First-principles data

compound & space group & system & theory & remark & result & experimental value \\
\hline
Sc2O2Te & I4/mmm & under uniaxial strain of -2% in the [001] direction & PET-OMAD-S (machine-learned potential) & - & average volume per atom 15 Å³/atom & - \\
fluorite-type SiO2 & Fm-3m & - & PBEsol & - & total-energy difference E − E_P41212 1121 meV atom⁻¹ & - \\
BSb & - & sheet, -1% biaxial strain in its plane & HSE06@PBE & - & EA 4.0 eV & - \\
ordered W0.5Mo0.5Se2 & P-6m2 & under biaxial strain of -2% in the (0001) plane & HSE06@PBE & - & calculated smallest direct gap 2.168 eV & unstrained W0.5Mo0.5Se2 (alloy, P63/mmc): smallest direct gap 1.56 eV (optical absorption at room temperature) \\
B2NSb & P-6m2 & - & B3LYP & - & calculated energy gap 0.0 eV & - \\
AlIn2PAs2 & P3m1 & - & PBE & - & average volume per atom 26 Å³/atom & - \\
CoCrO3 & R3c & - & vdW-DF-cx & not the ground state & average volume per atom 9 Å³/atom & - \\
VMoS4 & - & freestanding sheet & PBE & - & mean NN distance 2.369 Å; z_max − z_min of the atomic positions 3.054 Å; length of lattice vector a 3.184 Å; b lattice parameter 5.529 Å; mean distance between the sulfur site and the 3 closest atoms 2.382 Å & - \\
ZnPb3O4 & P4/mmm & - & r²SCAN+rVV10 & - & calculated energy gap 0.0 eV & - \\
ordered Cd0.5Zn0.5Se & Cm & - & HSE06 & - & calculated energy gap 1.8 eV & Cd0.5Zn0.5Se (alloy, F-43m): band gap 2.1 eV (experimental value quoted from Adachi's 2009 compilation) \\
ordered In0.5Al0.5As & Pmn21 & - & PBEsol & - & calculated smallest direct gap 0.601 eV & - \\
ordered Ge2.5Si0.5N4 & I-4 & under biaxial strain of +2% in the (001) plane & r2SCAN & - & calculated smallest direct gap 2.580 eV & - \\
TiSiN2O & P21 & +4.5% biaxial strain in (001), no Poisson relaxation & r2SCAN & - & mean NN distance 1.748 Å; shortest Si–X distance (X in the first shell) 1.663 Å; d_max from Si to its first coordination shell 1.782 Å & - \\
Si6GeSn5 & P3m1 & -3% biaxial strain in the (0001) plane & PET-OMat-S+D3(BJ) (machine-learned potential) & - & average volume per atom 25 Å³/atom & - \\
ordered AlP0.5Sb0.5 & R3m & under 6 GPa pressure & r2SCAN & - & change in cell volume -7.248 % & - \\
VMnSb2Br2 & Pm & with the lattice vectors of MnVAs2Br2 & MS2 & - & average DOS within approximately ±0.2 eV of the Fermi level 0.420 states/eV per atom; spin polarization P close to the Fermi level -12.58 %; maximum local spin moment 1.349 μ_B & - \\